Computed values

crystal  symmetry  case  experimental value  method  volume [Å^3/atom]
cubic TiS2  Fd-3m  at 2 GPa  TiS2 (C2/m) at ambient pressure: volume 39.12 Å³/atom (diffraction)  DFT-PBE  19.0
B5NP2As2  R3m, no. 160  -  -  GFN1-xTB (tight binding)  11.3
Sn2CO2  I-4m2, no. 119  at 3 gigapascals  -  SevenNet-l3i5 (machine-learned potential)  14.7
TiWSe2Te2  P-6m2, no. 187  -  -  rev-vdW-DF2  23.4
AuPtCs2O6  Fm-3m, no. 225  at 15 gigapascals  -  DFT-PBE  13.5
Sc2LaSbO6  R32, no. 155  -  -  SevenNet-0 (machine-learned potential)  13.5
Zn2SnCdO4  Imm2, no. 44  -  -  MACE-MPA-0 (machine-learned potential)  17.5
SbB7N8  Cm, no. 8  ε_[010] = -1.5%, uniaxial  -  PBE+D3(BJ)  11.2
PbSiP2  P3m1  -1.6% biaxial strain in the (0001) plane  -  PBE+D3  25.5
CdHg2Te3  Imm2  -2.4% biaxial strain in the (001) plane  -  MACE-MPA-0 (machine-learned potential)  36.2
SnGe5Se2Te4  Cm, no. 8  ε_[001] = -1%, uniaxial  -  DFT-PBE  27.1
Ag2LiGe  Fm-3m, no. 225  -  volume 15.82 Å³/atom (diffraction)  PW91  16.7
ordered Zr0.5Hf0.5O2  P21/c, no. 14  ε_[001] = -0.75%, uniaxial  -  DFT-PBEsol  12.6
Al2In4P3N3  Cm, no. 8  -  -  PET-OMat-S (machine-learned potential)  18.6
Mn3LiNaO6  C2, no. 5  ε_[100] = +3%, uniaxial  -  DFT-PBEsol  10.7
Sc2InN3  P-3m1, no. 164  -  -  DFT-PBEsol  11.7